* tantalum hemicarbide in P-31m: HSE12s mean atomic volume 13.7 Å3/atom [experimental value: Ta2C (P-3m1): volume = 13.77 Å³/atom (293 K, diffraction)]
* Zr3Ag in Pm-3n: PET-OMAD-S (machine-learned potential) mean atomic volume 20.5 Å3/atom [experimental value: Zr3Ag (P4/mmm): volume = 20.78 Å³/atom (diffraction)]
* chalcopyrite zinc tin arsenide, -1.6% uniaxial strain along [001]: DFT-PBEsol mean atomic volume 24.9 Å3/atom [experimental value: unstrained ZnSnAs2 (I-42d): volume = 25.04 Å³/atom (diffraction)]
* ordered In0.5Ga0.5S in P3m1: r2SCAN+D3(BJ) mean atomic volume 23.9 Å3/atom
* W5Ti3 in I-4m2: BEEF-vdW mean atomic volume 16.1 Å3/atom
* AgTi2 in I4/mmm: LAK mean atomic volume 18.1 Å3/atom
* In4CuNi in P4/mmm: DFT-r2SCAN mean atomic volume 20.1 Å3/atom
* zinc-blende cadmium sulfide: DFT-PBEsol mean atomic volume 24.7 Å3/atom [experimental value: volume = 24.81 Å³/atom (diffraction)]
* Cu2PtPd5 in I4/mmm: r2SCAN+SOC mean atomic volume 14.1 Å3/atom
* silver thiophosphate in P-43m: DFT-r2SCAN mean atomic volume 21.8 Å3/atom [experimental value: Ag3PS4 (Pmn21): volume = 21.32 Å³/atom (diffraction)]
* NiRh4 in I4/m, at 10 GPa: SG4 mean atomic volume 12.5 Å3/atom
* RhIr2Mg6 in P-3m1: PET-OMAD-S (machine-learned potential) mean atomic volume 16.3 Å3/atom
* In2NaI3 in Immm, -3% biaxial strain in the (010) plane: DFT-r2SCAN mean atomic volume 37.8 Å3/atom
* Pt8Ag in I4/mmm: DFT-HSE06 mean atomic volume 15.3 Å3/atom
* LiAg2AsTeSe3 in P1: HISS+SOC mean atomic volume 26.4 Å3/atom
* AlAu4Sc in F-43m: DFT-HSE06 mean atomic volume 18.9 Å3/atom
* GaLu3N in Pm-3m: DFT-r2SCAN mean atomic volume 19.2 Å3/atom
* ordered Ti2Mo0.5W0.5Al3 in C2/m: EAM (force field) mean atomic volume 17.4 Å3/atom
* Ca2AsH in P-3m1: LAK mean atomic volume 26.2 Å3/atom
* Au2Sb in P63/mmc: DFT-r2SCAN mean atomic volume 21.9 Å3/atom
* ordered Hf0.25Zr0.75Ga in Cm: SG4 mean atomic volume 18.6 Å3/atom
* CdZnAu2La in F222: r2SCAN+D3(BJ)-ATM mean atomic volume 21.9 Å3/atom
* GaAg3 in Pm-3m: PET-OMAD-S (machine-learned potential) mean atomic volume 16.3 Å3/atom
* RuS2 in Pnnm: DFT-HSE06 mean atomic volume 15.0 Å3/atom [experimental value: RuS2 (Pa-3): volume = 14.72 Å³/atom (diffraction)]